Simulation summary

According to DFT (r2SCAN), MnCuTe$_{2}$ (space group P4/mmm) has a net magnetization of 1.1 μ_B/atom. According to DFT (LDA), PdNi (space group R-3m) (-1% biaxial strain in the (0001) plane) has a net magnetization of 0.5 μ_B/atom. At the DFT (r2SCAN) level, double perovskite Ca$_{2}$NiOsO$_{6}$ shows a net magnetization of 0.0 μ_B/atom. In experiments on it, the saturation moment per atom is 0.048 μB (powder, 5 K, SQUID hysteresis loop to 5 T). At the WC level, Co$_{2}$GeSi (space group P4/mmm) shows a net magnetization of 0.2 μ_B/atom. According to DFT-PBEsol, NaFeO$_{2}$ (space group C2/m) (-2% biaxial strain in the (001) plane) has a net magnetization of 0.0 μ_B/atom. In experiments on unstrained NaFeO2 (R-3m), the saturation moment per atom is 1.25 μB (in a saturating field, pulsed-field magnetization to 25 T). At the DFT-PBEsol level, FePtNi$_{6}$ (space group Pmm2) (+1% biaxial strain in the (001) plane) shows a net magnetization of 0.9 μ_B/atom. According to LDA (VWN), WReSe$_{2}$Te$_{2}$ (space group P-6m2) has a net magnetization of 0.0 μ_B/atom. At the DFT-PBE level, NiI$_{2}$ (space group C2/m) shows a net magnetization of 0.0 μ_B/atom. At the DFT-PBEsol level, Mn$_{3}$Sn (space group I4/mmm) (+3.6% biaxial strain in the (001) plane, other dimensions held) shows a net magnetization of 0.2 μ_B/atom. At the DFT (LDA) level, MnFeOS (space group R3m) shows a net magnetization of 1.9 μ_B/atom. According to DFT-PBE, La$_{5}$Ni$_{6}$Cd$_{11}$ (space group Cmmm) has a net magnetization of 0.0 μ_B/atom. At the DFT-PBE level, Fe$_{3}$AlGe (space group Pm-3m) shows a net magnetization of 1.2 μ_B/atom. At the DFT-PBEsol level, K$_{3}$FeF$_{6}$ (space group Fm-3m) shows a net magnetization of 0.5 μ_B/atom. At the vdW-DF2 level, BaSrTiRuO$_{6}$ (space group P4mm) (-0.75% biaxial strain in the (110) plane) (remark: doubtful) shows a net magnetization of 0.0 μ_B/atom. At the DFT (LDA) level, Co$_{3}$Fe (space group C2/m) shows a net magnetization of 1.8 μ_B/atom. According to DFT-PBE, FeMoAs$_{2}$ (space group Pmn2$_{1}$) (-4.5% biaxial strain in the (100) plane) has a net magnetization of 0.5 μ_B/atom.